Calculated properties

r2SCAN run on Ca5MnP4 in Cm finished: volume = 24.6 Å³/atom
r2SCAN run on Sr2AuGe in P21/m finished: permittivity at 633 nm (ε1) = -3.4, permittivity at 633 nm (ε2) = 15
HSE06 run on Li₃Er₃SnS₈ in R3̄m, No. 166 (remark: 4f levels left out) finished: calculated band gap = 1.66 eV
r2SCAN run on FeNi₉Sb₂ in P4/mmm, No. 123 finished: nearest neighbours (Fe–Ni) = 2.47 Å, nearest neighbours (Ni–Ni) = 2.47 Å, nearest neighbours (Ni–Sb) = 2.58 Å
r2SCAN run on ZrAg₂Zn in P4mm, No. 99 finished: calculated band gap = 0.00 eV
r²SCAN+rVV10 run on C₄H₁₂Cl₄N₂Pt in Cmce, No. 64 finished: formation energy = -0.42 eV/atom
r2SCAN run on La₂Ni₄AsP₃ in P4̄m2, No. 115 finished: nearest neighbours (Ni–As) = 2.34 Å, nearest neighbours (Ni–P) = 2.34 Å, nearest neighbours (La–Ni) = 3.07 Å
r2SCAN run on NbBO₄ in I4̄, No. 82 finished: formation energy = -2.64 eV/atom
r2SCAN run on Sc₂NbRu₅Si₂ in P4/mbm, No. 127 finished: shear modulus = 106 GPa, Young's modulus = 273 GPa, Poisson ratio = 0.28, density = 8.10 g/cm³, hydrostatic bulk modulus = 211 GPa, universal anisotropy index = 0.10
r2SCAN run on LiBa2Fe2N3 in C2/c finished: field gradient Vzz (Li) = -0.54 ×10²¹ V/m², field gradient's asymmetry (Li) = 0.05, quadrupole coupling size (Li) = 0.527 MHz, highest NQR line (Li) = 0.263 MHz, field gradient Vzz (Ba) = -10.8 ×10²¹ V/m², field gradient's asymmetry (Ba) = 0.30
r2SCAN run on K₂HAsO₄·6H₂O in Cc, No. 9 finished: electron density of states mass = 0.56 m_e, effective density of conduction states at 300 K = 1.1e+19 per cm³, distance to the next conduction band = 0.70 eV, hole mass = 30 m_e, hole density of states mass = 15 m_e, effective density of valence states at 300 K = 1.4e+21 per cm³
r²SCAN+rVV10 run on LaPdSb₃ in Pbcm, No. 57 finished: permittivity at 633 nm (ε1) = -1.2, permittivity at 633 nm (ε2) = 18
r2SCAN run on Ho₃In₅ in Cmcm, No. 63 finished: states at the Fermi level per eV per atom of its element (Ho 5d) = 0.68, states at the Fermi level per eV per atom of its element (In 5s) = 0.031, states at the Fermi level per eV per atom of its element (In 5p) = 0.25
r2SCAN run on ZrTiSbP in P6̄m2, No. 187 finished: interband ε2 (0.5 eV) = 57, interband ε2 (0.75 eV) = 42, interband ε2 (1 eV) = 34, interband ε2 (1.25 eV) = 26, interband ε2 (1.5 eV) = 21, interband ε2 (2 eV) = 17
r²SCAN+rVV10 run on CsBaMnS₄ in P2₁/m, No. 11 finished: magnetisation = 0.12 T
r2SCAN run on ZrMnFeP₂ in I4̄m2, No. 119 finished: resistivity times mean free path along worst axis = 15.5 ×10⁻¹⁶ Ω m²
r²SCAN+U run on KMnCl₃·2H₂O in P1̄, No. 2 finished: volume = 16.0 Å³/atom [experiment: volume = 16.09 Å³/atom (diffraction)]
r²SCAN+SOC run on RbSnPS₄ in P2₁/m, No. 11 finished: valence spin splitting = 0.00 meV, valence spin splitting coefficient α = 0.00 eV Å, conduction spin splitting = 0.00 meV, conduction spin splitting coefficient α = 0.00 eV Å
r²SCAN+rVV10 run on Na2ICl in R-3m finished: field gradient Vzz (Na) = 0.065 ×10²¹ V/m², field gradient's asymmetry (Na) = 0.00, quadrupole coupling size (Na) = 0.163 MHz, highest NQR line (Na) = 0.082 MHz, field gradient Vzz (I) = 9.39 ×10²¹ V/m², field gradient's asymmetry (I) = 0.00
r2SCAN run on Zn₂SnSiAs₄ in I4̄2m, No. 121 finished: field gradient Vzz (Si) = -0.39 ×10²¹ V/m², field gradient's asymmetry (Si) = 0.00, field gradient Vzz (As) = -17.6 ×10²¹ V/m², field gradient's asymmetry (As) = 0.72, quadrupole coupling size (As) = 132 MHz, highest NQR line (As) = 71.7 MHz
r2SCAN run on Cs₂Hg(CO₃)₂ in C2/m, No. 12 finished: formation energy = -1.50 eV/atom
r2SCAN run on MgAgZn2 in P4mm finished: reflectance (450 nm) = 82 %, reflectance (550 nm) = 81 %, reflectance (633 nm) = 78 %, reflectance (650 nm) = 77 %
r2SCAN run on Sc₂ZnSn₂ in P4/mbm, No. 127 finished: permittivity at 633 nm (ε1) = 5.6, permittivity at 633 nm (ε2) = 26
r²SCAN+rVV10 shifted to the HSE06 gap run on Cs₂N₂S in C2/c, No. 15 finished: calculated onset above band gap = 0.24 eV, onset of direct absorption at 10 per μm = 2.45 eV, direct absorption at 589 nm = 0.00 per μm, efficiency of an ideal solar cell 0.5 μm thick by direct absorption = 12.4 %